{"compound": "ordered Mg0.8Zn0.2O", "space_group": "R-3m, #166", "system": "V_Mg^0 defect (site 1 of 2), 40-atom cell, chemical potentials of the pure elements", "method": "PET-OMat-S (machine-learned potential)", "formation enthalpy [eV]": 7.26}
{"compound": "intermetallic CaZn3Pd2", "space_group": "Cmmm, #65", "method": "PET-OMat-S (machine-learned potential)", "B0 [GPa]": 84}
{"compound": "Au", "space_group": "Fm-3m, #225", "method": "EAM (force field)", "V/N [Å^3/atom]": 16.9, "experiment": "volume = 16.96 Å³/atom (diffraction)"}
{"compound": "ST12 Ge", "system": "Sb_Ge defect (site 1 of 2), 1 out of 24", "method": "r²SCAN", "calculated largest Eg near the Fermi energy [eV]": 0.434, "calculated E_gap (HOMO-LUMO) [eV]": 0.000}
{"compound": "intermetallic CoPt2Cu", "space_group": "Pmmm, #47", "method": "GGA-PBEsol", "a-axis lattice constant [Å]": 2.707, "b-axis length [Å]": 3.584, "cell parameter along the c axis [Å]": 5.411}
{"compound": "In3GaSe2S2", "space_group": "R3m", "method": "PBE+D3(BJ)", "calculated largest Eg near the Fermi energy [eV]": 0.512, "calculated E_gap (HOMO-LUMO) [eV]": 0.512}
{"compound": "lanthanum copper indium oxide (LaCu2InO4)", "space_group": "P-1, #2", "system": "Hg_In defect, 1 out of 4", "method": "MACE-MPA-0 (machine-learned potential)", "ΔE_sub [eV]": 2.64}
{"compound": "intermetallic AuCuSn2", "space_group": "P-6m2, #187", "system": "(11-20) surface, d_slab = 10.8 Å", "method": "MACE-MPA-0 (machine-learned potential)", "surface energy per unit area [J/m²]": 0.59}
{"compound": "ordered In0.5Ga0.5N", "space_group": "R3m, #160", "system": "(11-20) surface, d_slab = 5.1 Å", "method": "HSE06@PBE", "calculated minimum direct band gap [eV]": 1.509, "experiment": "In0.5Ga0.5N (alloy, wurtzite, P63mc): band gap = 1.75 eV (film, 295 K, optical absorption)"}
{"compound": "ZnGePAs", "space_group": "R3m, #160", "system": "(11-20) surface, d_slab = 4.0 Å", "method": "GGA-PBE", "ionization energy [eV]": 5.52}
{"compound": "indium yttrium aluminum nitride (InYAl2N4)", "space_group": "P3m1, #156", "system": "(11-20) surface, d_slab = 5.1 Å", "method": "MACE-MPA-0 (machine-learned potential)", "surface energy per unit area [J/m²]": 1.10}
{"compound": "YVSi2", "space_group": "Pmc21", "system": "(010) surface, 10.7 Å film", "method": "GGA-PBE", "mean distance to the closest neighbouring atom [Å]": 2.534, "slab thickness d between the centres of the outermost atoms [Å]": 9.620, "separation of the closest pair of atoms [Å]": 2.380}
{"compound": "strontium telluride (SrTe2)", "space_group": "Pa-3, #205", "system": "(0 0 1) surface, d_slab = 15.9 Å", "method": "PET-MAD-S 1.6 (machine-learned potential)", "surface energy per unit area [J/m²]": 0.28}
{"compound": "AlN", "space_group": "F-43m", "system": "neutral N interstitial, 54-atom cell, Al-rich", "method": "GGA-PBEsol", "formation enthalpy [eV]": 7.86}
{"compound": "ordered Ta0.5Nb0.5SeSI2", "system": "2D form", "method": "r²SCAN", "ionization energy [eV]": 5.28}
{"compound": "Cd2PCl", "space_group": "P3m1, #156", "system": "2D form, 1 ML", "method": "PBE+D3(BJ)", "remark": "doubtful", "work function Φ [eV]": 4.52}
{"compound": "titanium tungsten oxide (TiWO4)", "space_group": "P-421m, #113", "method": "LDA", "calculated energy band gap [eV]": 0.00}
{"compound": "Zr2Ge2PCl", "space_group": "P4mm, #99", "method": "GGA-PBE", "a-axis lattice constant [Å]": 3.694, "cell parameter along the c axis [Å]": 8.101}
{"compound": "palladium selenide (PdSe2)", "space_group": "Pa-3, #205", "system": "(1 0 0) surface, d_slab = 6.2 Å", "method": "GGA-PBE", "work function Φ [eV]": 5.12, "experiment": "PdSe2 (puckered pentagonal layered, Pbca): work function = 4.88 eV (film, 20 layers, Kelvin probe force microscopy)"}
{"compound": "ordered In0.5Ga0.5Se0.5Te0.5", "space_group": "R3m, #160", "system": "2D form, 1 ML", "method": "PBE+D3(BJ)", "mean distance to the closest neighbouring atom [Å]": 2.638, "out-of-plane distance between the outermost atoms [Å]": 5.241, "a-axis lattice constant [Å]": 4.038}
{"compound": "ordered In0.5Ga0.5Se", "space_group": "R3m, #160", "system": "2D form, 1 ML", "method": "HSE06@PBE", "remark": "doubtful", "ionization energy [eV]": 6.30}
{"compound": "B2PSb", "space_group": "P3m1, #156", "system": "(11-20) surface, d_slab = 8.7 Å", "method": "r²SCAN", "ionization energy [eV]": 4.98}
{"compound": "Ti4C3N", "space_group": "R-3m, #166", "system": "(11-20) surface, d_slab = 7.6 Å", "method": "GGA-PBEsol", "remark": "doubtful: it includes the strain energy of another functional's geometry", "surface energy per unit area [J/m²]": 3.67}
{"compound": "zirconium tin oxide (ZrSnO4)", "space_group": "P21/c, #14", "method": "r2SCAN+rVV10", "remark": "doubtful: the cell and its end members may not have kept one structure", "ΔE_mix vs. Pa-3 SnO2 and Pa-3 ZrO2 [meV/atom]": 57.36}